Computed values

vanadium(IV) sulfide in No. 160; SCAN+rVV10; calculated band gap: 0.00 eV
AgTaPt2 in Pmm2; HISS+SOC; calculated band gap: 0.00 eV
ordered CdS0.5Se0.25Te0.25 in No. 82; rSCAN; calculated band gap: 1.14 eV
KZrO3 in C2/m; TM; calculated band gap: 3.36 eV
ordered In0.75Al0.25Bi in No. 115, on the lattice of In3AlSb4; B1WC (remark: doubtful: the run may have ended in a false, metastable or unconverged electronic or spin state); calculated band gap: 0.41 eV
strontium dioxide in No. 15; mTASK; calculated band gap: 4.86 eV
ordered Zn0.5Cd0.5S0.5Se0.5 in No. 8, -1% biaxial strain in the (001) plane; hybrid DFT (HSE06); calculated band gap: 2.13 eV [lab value: Zn0.5Cd0.5S0.5Se0.5 (wurtzite, P63mc): band gap = 2.43 eV (film, 300 K, optical transmission)]
AgAlSe2 in P-4m2, -0.75% biaxial strain in the (001) plane; DFT-PBEsol; calculated band gap: 0.70 eV [lab value: unstrained AgAlSe2 (chalcopyrite, I-42d): band gap = 2.55 eV]
Zr2O in No. 164; PBEsol+SOC; calculated band gap: 0.00 eV
magnesium carbodiimide in No. 166, +2.25% shear strain between [11-20] and [1-100]; GW (G0W0@r2SCAN); calculated band gap: 6.50 eV
NiIr2 in No. 164, on the lattice of RuIr2; hybrid DFT (HSE06); calculated band gap: 0.00 eV
AgInSTe in No. 9; hybrid DFT (HSE06); calculated band gap: 1.15 eV